## Hf3ScTi4Si8 (Pm), +2.4% biaxial strain in the (001) plane, other dimensions held
PET-OMat-S (machine-learned potential) results
strain energy per atom: 18.52 meV atom⁻¹
half-trace of the in-plane stress tensor (compression negative): 7.200 GPa

## rhombohedral Cs2O (R-3m, rhombohedral), (0001) in-plane biaxial strain of -1%
DFT-PBE results
(0001) out-of-plane strain: 0.640 %

## Mo3ReS8 (Imm2), -1% biaxial strain in the (010) plane
r²SCAN+D3(BJ) results
volume: 17.6 Å³/atom

## tetragonal TiReFeIr (P4mm, tetragonal)
DFT-PBEsol results
net magnetic moment μ: 0.38 μB/atom

## hexagonal TaWTiN3 (P-62c, hexagonal)
DFT-PBE results
remark: doubtful: it includes the strain energy of another functional's geometry
enthalpy of formation: -1.25 eV atom⁻¹

## 4H-Ge (P63/mmc), +2% biaxial strain in the (0001) plane
DFT-PBEsol results
strain energy per atom: 8.737 meV atom⁻¹
half-trace of the in-plane stress tensor (compression negative): 2.991 GPa

## orthorhombic GaYBN3 (Cmcm, orthorhombic)
rSCAN results
remark: doubtful: it includes the strain energy of another functional's geometry
enthalpy of formation: -0.63 eV atom⁻¹

## AlN, -1.5% biaxial (0001) strain at constant perpendicular cell length
GW (G₀W₀@PBE) results
calculated smallest valence-to-conduction band gap at the same k-point: 5.885 eV
measured: unstrained AlN (adamantine, P63mc): band gap 6.2 eV (300 K)

## tetragonal GaB2P3 (I-4m2, tetragonal)
DFT-PBEsol results
enthalpy of formation: -0.26 eV atom⁻¹

## hexagonal CdIn2GeO6 (P-6m2, hexagonal)
DFT-PBE results
remark: doubtful: it includes the strain energy of another functional's geometry
enthalpy of formation: -1.25 eV atom⁻¹

## hexagonal ErNi6Sn6 (P6/mmm, hexagonal)
DFT-PBE results
enthalpy of formation: -0.28 eV atom⁻¹

## Na2SnPbI6 (P4/mmm)
GW (G₀W₀@PBE) results
calculated smallest valence-to-conduction band gap at the same k-point: 0.987 eV

## PbHgSTe (R3m)
DFT-PBEsol results
enthalpy of formation: -0.12 eV atom⁻¹

## TiO2 (P42/nmc)
MS2 results
calculated smallest valence-to-conduction band gap at the same k-point: 2.958 eV
measured: TiO2 (anatase, I41/amd): smallest direct gap 3.5 eV

## rhombohedral ordered Hg0.5Mg0.5Se0.5Te0.5 (R3m, rhombohedral)
PBE0 results
calculated smallest valence-to-conduction band gap at the same k-point: 1.532 eV

## RuNbO4 (Cmmm)
DFT (LDA) results
enthalpy of formation: -2.23 eV atom⁻¹

## Nb4Te3 (R-3m)
PET-OMat-S (machine-learned potential) results
volume: 21.2 Å³/atom

## Ge2TiSnO6 (P4mm)
DFT-PBEsol results
effective mass of electrons: 0.48 m0

## InAlSb2 (P3m1), -1.2% biaxial strain in the (0001) plane
DFT-PBE results
(0001) out-of-plane strain: 0.567 %

## hexagonal K3Sb (P63/mmc, hexagonal)
DFT (LDA) results
volume: 39.5 Å³/atom
measured: volume 42.02 Å³/atom (diffraction)

## CdZnAl4O8 (F-43m), +1.5% uniaxial strain along [110]
DFT-PBE results
remark: doubtful
harmonic average of the effective mass of holes over crystal directions: 0.889 m0

## orthorhombic ordered Sn0.5Ge0.25Si0.25 (Pmm2, orthorhombic), -0.5% [001] uniaxial strain
DFT-PBE results
volume: 28.8 Å³/atom

## tetragonal TiWO5 (I4mm, tetragonal)
DFT-r2SCAN results
remark: doubtful
effective mass of electrons: 0.41 m0

## TaWCo6 (P-6m2), no spin
DFT-PBE results
unit-cell parameter a: 5.139 Å
c: 4.125 Å
theoretical density: 12.64 g/cm3
mean nearest-neighbour distance: 2.492 Å